| crystal | symmetry | theory | mean atomic volume [Å³ per atom] | measured |
|---|---|---|---|---|
| PdTi2BaAs4 | Pbcm | r2SCAN | 21.9 | - |
| MgCN2 | I-42d | r2SCAN+rVV10 | 13.5 | - |
| RhInSrO4 | Pnma | r2SCAN | 12.4 | - |
| MnYBO5 | C2/c | r2SCAN+U | 9.7 | - |
| TiLi6Si | R-3m | r2SCAN | 16.8 | - |
| chalcopyrite MgSiN2 | I-42d | r2SCAN | 10.6 | - |
| silver(I) tellurite | P21/c | r2SCANh | 15.3 | volume = 15.13 Å³/atom (diffraction) |
| Zn2AlO6As | Pma2 | r2SCAN+rVV10 | 10.4 | - |
| SrO2 | Pa-3 | r2SCAN | 15.9 | SrO2 (I4/mmm): volume = 13.76 Å³/atom (diffraction) |
| Cu5YS4 | P21/c | r2SCAN+rVV10 | 16.6 | - |
| ZrCu3O4 | C2/m | r2SCAN | 13.2 | - |
| CuNi3Co3 | Pmma | r2SCAN | 10.8 | - |